CaGe3HCl5 [P3m1]; r2SCAN meta-GGA (remark: or more); m*_e along the heaviest axis 50 mₑ; hole effective mass in the heaviest direction 50 mₑ
TiAl3-type Pd3In [I4/mmm]; r2SCAN meta-GGA; E_f -0.50 eV per atom
padmaite (BiPdSe); r2SCAN with spin-orbit coupling; Fermi-surface-averaged spin splitting in r²SCAN 51 meV
tantalum selenide TaSe₃ [P2₁/m]; r2SCAN meta-GGA; energy width of the hyperbolic regime 0.72 eV; CIE 1976 a,b chroma 8; lightness index L* 65; CIE a* 6; b* value 6; lowest plasma energy ħω_p over all polarisations 1.05 eV
WOBr₄ [I4]; r2SCAN+rVV10; average volume per atom 26.2 A^3/atom
K₃AsO₄ [Pnma]; r2SCAN meta-GGA; E_f -1.88 eV per atom [observed: K3AsO4 (phase not stated): formation enthalpy -1668.8 kJ/mol, or -2.1619 eV/atom (298 K)]
scheelite-type ErTaO₄; r2SCAN meta-GGA; D_calc 9.50 g/cm^3; energy relative to competing phases 17 meV atom⁻¹
Hg-Tl-Bi compound HgTl₃Bi [I4mm]; r2SCAN+rVV10, quasi-harmonic to first order; r2SCAN-calculated average linear thermal expansivity at T = 300 K 31.6 ppm/°C; Grüneisen γ (300 K, r²SCAN) 2.37; thermal pressure coefficient αK_T at 300 K calculated with r²SCAN 3.39 MPa/K
Au₂BrCl [Pmma]; r2SCAN meta-GGA; high-frequency dielectric constant ε_∞ (r2SCAN) 5.41
YZn3 [Pnma]; r2SCAN+rVV10; E_f -0.41 eV per atom [observed: formation enthalpy -158.2 kJ/mol (powder, 298 K, zinc vapour pressure by dew point)]
lithium copper phosphide LiCuP [P4/nmm]; DFT (PBEsol); net spin moment 0.00 μB/atom
rock-salt TiN; r2SCAN meta-GGA; spectral width of the transparent region above the lowest plasmon frequency 0.00 eV; energy width of the hyperbolic regime 0.00 eV; CIE 1976 a,b chroma 54; lightness index L* 87; CIE a* -3; b* value 54